Calculated properties

[r²SCAN] Ba4Ge4O11 (Pmc21): formation energy = -2.42 eV/atom
[r²SCAN] Ti4Re4H (titanium rhenium hydride) (P4/mmm): volume = 13.6 Å³/atom
[r²SCAN] LiSc2O3 (lithium scandium oxide) (I4/mmm): net magnetic moment = 0.00 μB/atom
[r²SCAN] Li3Cu3Ta2Te8 (lithium copper tantalum telluride) (R3m): shear modulus = 11 GPa, Young's modulus = 27 GPa
[r²SCAN] fergusonite TmNbO4: volume = 11.8 Å³/atom
[r²SCAN's bands fitted to HSE06's (with spin-orbit coupling)] Cs2MgSnCl6 (Fm-3m), temperature: 600, bands: hse06, carriers: holes, doping: 19: band gap of the bands used, in HSE06 with spin-orbit coupling = 3.87 eV
[r²SCAN+U] Li4MoO5 (P-1): shear modulus = 57 GPa, Young's modulus = 140 GPa
[HSE06] Sr2Mn2OSe2F2 (I4/mmm): free path beyond which half of the heat is carried at 300 K by the Boltzmann equation in HSE06 = 3.9 nm, share of the heat-carrying phonons' scattering that is by four-phonon collisions at 300 K by the Boltzmann equation in HSE06 = 19.7 %
[r²SCAN] hexagonal TaB2: shear modulus = 205 GPa, Young's modulus = 507 GPa; vs lab value: shear modulus = 228 GPa (powder), Young's modulus = 478 GPa (ceramic, 298 K, extrapolated to zero porosity)
[linear response in r²SCAN] Zr2Nb2Zn (P4/mmm): electron-phonon coupling λ = 0.80
[r²SCAN] HfTaSb (hafnium tantalum antimonide) (Pnma): density = 13.05 g/cm³, energy above competing phases = 53 meV/atom, cohesive energy = 5.99 eV/atom, states at Fermi level = 0.43 per eV per atom
[r²SCAN] InAlF6 (indium aluminum fluoride) (R-3), (10-14) facet: surface energy = 1.02 J/m2
[r²SCAN] TaNbN2 (tantalum niobium nitride) (P3m1): net magnetic moment = 0.00 μB/atom
[r²SCAN] rock-salt LuTe (Fm-3m): volume = 27.3 Å³/atom; vs lab value: volume = 26.48 Å³/atom (diffraction)
[r²SCAN] CaGe (calcium germanide) (Pnma): volume = 24.6 Å³/atom
[r²SCAN] hexagonal Li2O2 (P63/mmc): density = 2.39 g/cm³, energy above competing phases = -38 meV/atom, cohesive energy = 3.72 eV/atom; vs lab value: density = 2.31 g/cm³ (hexagonal, 298 K)
[r²SCAN+rVV10] Na2SbBr5 (C2): volume = 31.1 Å³/atom
[r²SCAN+rVV10] Si7C9 (P3m1): net magnetic moment = 0.00 μB/atom
[a calculation of effective masses (r²SCAN on HSE06's structure, without spin-orbit coupling)] LiGaO2 (lithium gallium oxide) (Pmc21): holes' distance to the next band at their edge = 0.04 eV
[r²SCAN] AgCuZnSiTe4 (Pc): formation energy = -0.23 eV/atom
[G0W0@r²SCAN] BeWO4 (beryllium tungsten oxide) (I-4), gap: G0W0: calculated least direct gap by G0W0, before the exciton = 8.22 eV
[r²SCAN] Hf2MoC3 (hafnium molybdenum carbide) (P63/mmc): bulk modulus = 283 GPa
[MPB, on r²SCAN with the gap of HSE06] Be2Si3CN4 (P-4m2): shortest wavelength at which a waveguide's dispersion is anomalous = 490 nm
[r²SCAN+rVV10] As2TeO8 (P21/c): shear modulus = 79 GPa, Young's modulus = 187 GPa
[r²SCAN] Cd2SeS (P-4m2): shear modulus = 16 GPa, Young's modulus = 44 GPa
[r²SCAN] CaTh2Ni2 intermetallic (P-6m2): shear modulus = 6 GPa, Young's modulus = 17 GPa
[r²SCAN+rVV10] BiSnTe (bismuth tin telluride) (P-3m1) (remark: only rough, in a semimetal): ratio of the second-greatest to the greatest of the three principal plasma energies = 0.90
[r²SCAN+rVV10] BaCuSbF (P4/nmm), (100) facet: work function = 3.50 eV
[PBEsol] TiPdSn (P-4m2), (100) surface: work function = 4.30 eV
[r²SCAN+rVV10] AgGe2P3 (Cmc21), (110) facet: ionization energy = 5.30 eV
[r²SCAN] Mo2B (molybdenum boride) (I4/m): phonon-limited resistivity at 300 K along the best direction in r2SCAN = 27.42 μΩ cm, ratio of the highest to the lowest resistivity by direction in r2SCAN = 1.19, phonon-limited resistivity at 77 K by Ziman's formula in r2SCAN = 3.12 μΩ cm, rise of the phonon-limited resistivity with temperature at 300 K in r2SCAN = 0.400 % per K, Drude lifetime of the electrons at 300 K in r2SCAN = 6.1 fs, plasma energy in r2SCAN = 5.10 eV
[r²SCAN] LiYGe2Se4 (Cm): shear modulus = 26 GPa, Young's modulus = 64 GPa